Crystal	Symmetry	Case	Theory	Result	lab value
ZrIrSi	Pnma	compare: elements	GGA-PBEsol	PBEsol band gap 0.00 eV	band gap = 0 eV (a metal, no gap)
orthorhombic vanadium monoxide	Pbcm	-	r2SCAN+U	volumetric mass density 5.57 g/cm^3; signed distance to the hull of all other phases (positive above) 34 meV atom⁻¹	VO (rock-salt, Fm-3m): density = 5.758 g/cm³ (287 K)
hexagonal LiEu2CuSb2	P-6m2	-	r²SCAN	volume 25.4 Å^3/atom	-
hexagonal Ba2PbI6	P-62m	-	HSE06+D3	formation energy from the elements -1.62 eV per atom	-
monoclinic Ba2CaCl6	P21/c	-	r2SCAN+rVV10	volume 29.1 Å^3/atom	-
cubic ScCo2In	Fm-3m	-	r²SCAN	volume 15.4 Å^3/atom	-
K5Na3S4	P-42m	-	HSEsol	calculated bandgap 3.30 eV	-
hexagonal SrGaO(BO3)	P-6	-	r²SCAN	formation energy from the elements -2.66 eV per atom	-
KTaB2O6	Cm	-	r²SCAN	volumetric mass density 4.07 g/cm^3; signed distance to the hull of all other phases (positive above) 15 meV atom⁻¹; cohesive energy of the solid 6.59 eV per atom	-
rhombohedral PtTe	R-3m	-	r2SCAN+rVV10	volumetric mass density 11.69 g/cm^3; cohesive energy of the solid 4.68 eV per atom; Fermi-level density of states 0.443 per eV per atom	-
monoclinic TiMoBr2Cl4	P2/c	-	r2SCAN+U+rVV10	volumetric mass density 3.56 g/cm^3; signed distance to the hull of all other phases (positive above) 8 meV atom⁻¹	-
orthorhombic CrRuP	Pnma	transition: Néel	r2SCAN fit to orders, Monte Carlo	Néel point from a spin-model fit to magnetic orders 950 K	-